1. CsCu2Cl3 (Cmcm): HSE06 calculated band-gap energy 3.57 eV [expt.: CsCu2Cl3 (Cmcm): optical gap = 4.33 eV (film, 90 K, optical absorption)]
2. Mg2SiO4 (Pmma): DD-r2SCANH calculated band-gap energy 7.60 eV [expt.: Mg2SiO4 (forsterite, Pnma): band gap = 8.8 eV (298 K, approximate value)]
3. LaThTe2Cl3 (Cmcm): HSE06 with spin-orbit coupling calculated band-gap energy 0.89 eV
4. K2LaNbO5 (P4/nmm): HSE06 calculated band-gap energy 4.96 eV
5. Bi2MoO6 (Cmce): r2SCAN calculated band-gap energy 0.45 eV [expt.: Bi2MoO6 (orthorhombic gamma (Aurivillius), Pca21): band gap = 2.64 eV (powder, UV-visible diffuse reflectance)]
6. La2GaGe2 (Cmcm): LDA calculated band-gap energy 0.00 eV
7. As2O3 (Fdd2): HSE06 calculated band-gap energy 5.06 eV [expt.: As2O3 (phase not stated): band gap = 4.0 eV]
8. Li2LuScO4 (P2_1/m): DD-r2SCANH with spin-orbit coupling calculated band-gap energy 7.26 eV
9. KBr2F (P4/mmm): HSE06 calculated band-gap energy 2.47 eV
10. YNi2Si3 (I4/mmm): r2SCAN calculated band-gap energy 0.00 eV
11. B-type Sc2O3: HSE06 calculated band-gap energy 5.26 eV [expt.: Sc2O3 (cubic, Ia-3): band gap = 6.0 eV]
12. NaLu4O4I5 (Pm): PBE calculated band-gap energy 2.80 eV
13. cubic ZrO2 (Fm-3m): HSE06 calculated band-gap energy 5.00 eV [expt.: band gap = 5.8 eV (cubic fluorite, indirect)]
14. K2CaMgP2 (Ibam): HSE06 calculated band-gap energy 2.31 eV
15. ullmannite-type BiIrSe: DD-r2SCANH with spin-orbit coupling calculated band-gap energy 0.84 eV
16. chalcopyrite MgGeP2: HSE06 calculated band-gap energy 2.07 eV [expt.: MgGeP2 (sphalerite, F-43m): band gap = 2.0 eV]
17. K4LiAl5Te10 (I-4): HSEsol calculated band-gap energy 2.93 eV
18. Li7N2F (Cm): HSE06 calculated band-gap energy 2.65 eV
19. TeO2 (P4_2/mbc): HSE06 calculated band-gap energy 4.90 eV [expt.: TeO2 (P41212): optical gap = 3.5 eV]
20. ThMoTe2O9 (C2/c): HSE06 calculated band-gap energy 4.38 eV
21. KAu(IO3)4 (P1): DD-r2SCANH with spin-orbit coupling calculated band-gap energy 4.55 eV
22. LiBeAl2 (Cmcm): r2SCAN calculated band-gap energy 0.00 eV
23. Ta2VFe3Sb3 (Imm2): HSE06 calculated band-gap energy 1.53 eV
24. ThMn2AsN (Cmcm): r2SCAN+rVV10 calculated band-gap energy 0.00 eV